Ag6GaSb (Pmm2), -0.75% uniaxial strain along [100]
functional: SevenNet-l3i5 (machine-learned potential)
cell volume per atom: 18.9 A^3/atom

tetragonal SnGeTe<sub>2</sub> (P4/mmm)
functional: PBEsol
cell volume per atom: 28.4 A^3/atom

Sr2MnFeO6 (P4/mmm)
functional: PBE
cell volume per atom: 11.4 A^3/atom

c-Si
functional: r2SCAN
cell volume per atom: 20.1 A^3/atom
measured: volume 20.02 Å³/atom (diffraction)

rhombohedral Hg<sub>2</sub>BiI (R3m)
functional: PET-MAD-S 1.6 (machine-learned potential)
cell volume per atom: 40.1 A^3/atom

tetragonal LuBiGa<sub>2</sub>O<sub>6</sub> (P4/mmm)
functional: PBEsol
cell volume per atom: 11.1 A^3/atom

CuPt-ordered GaAlAs<sub>2</sub> (R3m), under uniaxial strain of +0.75% in the [0001] direction
functional: PBE
cell volume per atom: 23.8 A^3/atom

AuCd4 (Ccce)
functional: PET-MAD-S 1.6 (machine-learned potential)
cell volume per atom: 22.6 A^3/atom

SnSiO4 (Cmmm)
functional: PW91
cell volume per atom: 10.2 A^3/atom

trigonal B<sub>2</sub>CS (P3m1)
functional: rev-vdW-DF2
cell volume per atom: 9.8 A^3/atom

hexagonal PdBi (P6<sub>3</sub>/mmc)
functional: LDA
cell volume per atom: 21.6 A^3/atom
measured: volume 22.04 Å³/atom (diffraction)

monoclinic In<sub>3</sub>AlN<sub>4</sub> (Cm), (001) plane strained biaxially by -0.75%
functional: PET-OMAD-S (machine-learned potential)
cell volume per atom: 14.0 A^3/atom

tetragonal BaSrZr<sub>2</sub>O<sub>6</sub> (P4/mmm), under uniaxial strain of +1.6% in the [001] direction
functional: r2SCAN
cell volume per atom: 14.7 A^3/atom

monoclinic Mg<sub>4</sub>S<sub>3</sub>Te (Pm), under uniaxial strain of +2.25% in the [010] direction
functional: PET-MAD-S 1.6 (machine-learned potential)
cell volume per atom: 25.2 A^3/atom

Ru3CN2 (Amm2)
functional: PBEsol
cell volume per atom: 10.3 A^3/atom

bismoclite (BiOCl) (P4/nmm)
functional: SevenNet-0 (machine-learned potential)
cell volume per atom: 21.1 A^3/atom
measured: volume 18.49 Å³/atom (293 K, diffraction)

Sn8S3Se3Te2 (Pm)
functional: optB88-vdW
cell volume per atom: 30.5 A^3/atom

CdCl2-type NiCl<sub>2</sub>, (0001) plane strained biaxially by -2%
functional: PBE+D3(BJ)
cell volume per atom: 19.0 A^3/atom
measured: unstrained NiCl2 (R-3m): volume 20.31 Å³/atom (diffraction)

rock-salt LaP (Fm-3m)
functional: LAK
cell volume per atom: 28.8 A^3/atom
measured: volume 27.34 Å³/atom (diffraction)

orthorhombic SiGe (Pmma), (100) plane strained biaxially by +2.4%
functional: GFN1-xTB (tight binding)
cell volume per atom: 23.9 A^3/atom

L12 ScIn<sub>3</sub>
functional: LDA
cell volume per atom: 21.3 A^3/atom
measured: volume 22.18 Å³/atom (diffraction)

Ti2NbVO8 (Pmmm)
functional: PBE
cell volume per atom: 10.9 A^3/atom

monoclinic SnWO<sub>5</sub> (Pm)
functional: PET-OMat-S (machine-learned potential)
cell volume per atom: 14.2 A^3/atom

tetragonal GaNbO<sub>4</sub> (P-4m2)
functional: PBEsol
cell volume per atom: 10.2 A^3/atom
measured: GaNbO4 (C2): volume 12.59 Å³/atom (diffraction)